When InAlO₃ in R32 (+0.75% uniaxial strain parallel to [0001]) is calculated with DFT (PBEsol), the energy relative to the unstrained structure is 0.379 meV/atom and the uniaxial stress σ (positive in tension) is 1.785 GPa.
When PdCu₇ in Pmm2 is calculated with EAM (force field) (remark: without LO-TO splitting), the maximum zone-center phonon frequency (no LO-TO splitting) is 255 cm-1.
We ran DFT (PBEsol) on AgC₆ in P6/mmm and found that its E_form is 0.33 eV/atom.
We ran DFT (PBE) on ordered Hf₀.₅Ti₀.₅Ge₀.₅Si₁.₅ in C2 ((001)-plane biaxial strain: +1.2%) and found that its N(E) within ~0.2 eV of E_F is 0.351 states/eV per atom, its energy relative to the unstrained structure is 3.864 meV/atom and its half-trace of the in-plane stress tensor (compression negative) is 3.214 GPa.
In experiments on unstrained GaAs (F-43m), the highest zone-centre phonon is 267.5 cm⁻¹ (zone-centre TO phonon). We ran PET-OMat-S (machine-learned potential) on gallium arsenide (GaAs) ((001)-plane biaxial strain: -2.4%) (remark: without LO-TO splitting) and found that its maximum zone-center phonon frequency (no LO-TO splitting) is 262 cm-1.
In the lab, InP (zinc blende (B3), F-43m) shows a highest zone-centre phonon of 306.9 cm⁻¹ (confocal micro-Raman). We ran PET-MAD-S 1.6 (machine-learned potential) on wurtzite indium phosphide in P6₃mc (remark: without LO-TO splitting) and found that its maximum zone-center phonon frequency (no LO-TO splitting) is 322 cm-1.
When GeSi₂N₄ in Cc ((001)-plane biaxial strain: -1%) is calculated with PBEsol+D3(BJ), the theoretical smallest direct gap is 3.470 eV.
We ran PBE+D3(BJ) on ordered GaTe₀.₂₅Se₀.₆₂₅S₀.₁₂₅ in P3m1 (-0.5% uniaxial strain parallel to [112̄0]) and found that its harmonic average of the effective mass of holes over crystal directions is 0.272 m_e, its energy relative to the unstrained structure is 0.192 meV/atom and its uniaxial stress σ (positive in tension) is -0.408 GPa.